[r2SCAN+rVV10] TaURbS6 [P312]: volume per atom = 29.4 Å3/atom
[r2SCAN+rVV10] UBi3Na3Se8 [R-3m]: volume per atom = 28.0 Å3/atom
[DFT (r2SCAN)] Bi2Pt3Sb2 [P21/c]: volume per atom = 23.9 Å3/atom
[r2SCAN+rVV10] Tl3CsBr8 [P-3m1]: volume per atom = 48.5 Å3/atom
[DFT (r2SCAN)] AlPdNb [Cmcm]: volume per atom = 15.6 Å3/atom
[r2SCAN+rVV10] CdErCsTe3 [Cmcm]: volume per atom = 36.4 Å3/atom; vs experiment: volume = 36.59 Å³/atom (293 K, diffraction)
[DFT (r2SCAN)] ZnPdSc2 [P4/mmm]: volume per atom = 18.1 Å3/atom
[DFT (r2SCAN)] Ga2Ni3Y [P-62m]: volume per atom = 14.8 Å3/atom; vs experiment: Ga2Ni3Y (P6/mmm): volume = 14.99 Å³/atom (diffraction)